{"compound": "BaMg2P2O8", "space_group": "P-3", "method": "PBEsol", "remark": "doubtful", "directionally averaged hole effective mass (harmonic mean) [m_e]": 6.090}
{"compound": "trigonal calcium manganese phosphide CaMn2P2", "space_group": "P-3m1", "system": "[0001] axis strained uniaxially by -0.75%", "method": "r²SCAN+SOC", "D(E) averaged from about 0.2 eV below to about 0.2 eV above E_F [states/eV per atom]": 0.653, "maximum local spin moment [μ_B]": 3.012, "maximum absolute m_orb over all atomic sites [μ_B]": 0.006, "measured": "CaMn2P2 (P-3m1): ordered moment = 4.2 μB (for Mn, give or take 0.5, at a low temperature, by neutron diffraction, on a single crystal)"}
{"compound": "rhombohedral AlAsInP", "space_group": "R3m", "system": "(0001) biaxial strain, ε = +1%", "method": "PBEsol", "atomic volume [Å3/atom]": 24.4}
{"compound": "rhombohedral bismuth(III) telluride", "space_group": "R-3m", "system": "[11-20] axis strained uniaxially by -3%", "method": "SevenNet-l3i5+D3(BJ) (machine-learned potential)", "atomic volume [Å3/atom]": 33.3, "measured": "unstrained Bi2Te3 (R-3m): volume = 33.95 Å³/atom (diffraction)"}